Simulation summary

* In2Zn2RhPdTi2 in P-4m2: DFT-LDA calculated band gap 0.0 eV
* GaCu2Zr in Fm-3m, -0.75% uniaxial strain parallel to [111]: SCAN+rVV10 calculated band gap 0.0 eV
* zinc hexafluorozirconate in R-3: AM05 calculated band gap 6.3 eV
* Mg2NiN2 in C2/m: MS-B86bl calculated band gap 0.0 eV
* ordered Mg0.5Cd0.5Se in Pmn2_1: HSE calculated band gap 1.9 eV
* ZnHgMgSe3 in P3m1, -2% biaxial strain parallel to (11-20): HSE calculated band gap 1.2 eV
* YNiHgGe2 in I-4m2, +2.25% biaxial strain in the (001) plane, other dimensions held: r²SCAN calculated band gap 0.0 eV
* YZn2Al in R-3m: HSE calculated band gap 0.0 eV
* MnP-type nickel monosilicide: HSEsol calculated band gap 0.0 eV [experiment: band gap 0 eV (metallic, no gap)]
* magnesium aluminate in Imma: GAM calculated band gap 4.7 eV
* TiWSe3Te in P3m1, -3% biaxial strain parallel to (0001): rVV10 calculated band gap 0.0 eV
* PtLiZn in I4mm: SCAN calculated band gap 0.0 eV
* TiAg3NaSe4 in P-43m: evGW0@r²SCAN calculated band gap 2.2 eV
* ordered In0.5Al0.5N in R3m, +3% biaxial strain parallel to (10-10): HSE calculated band gap 1.5 eV [experiment: In0.5Al0.5N (alloy, wurtzite, P63mc): optical gap 2.56 eV (film, sputtered on sapphire, degenerate n-type 10^20-10^21 cm-3, Burstein-Moss shifted)]
* vanadium(III) oxychloride in C2/m: rVV10 calculated band gap 0.0 eV [experiment: VOCl (orthorhombic layered oxyhalide (FeOCl type), Pmmn): band gap 2.0 eV (optical absorption)]
* ordered Ca2NCl0.5I0.5 in P-6m2, -3% strain along the [11-20] axis, no transverse cell relaxation: HSE calculated band gap 3.2 eV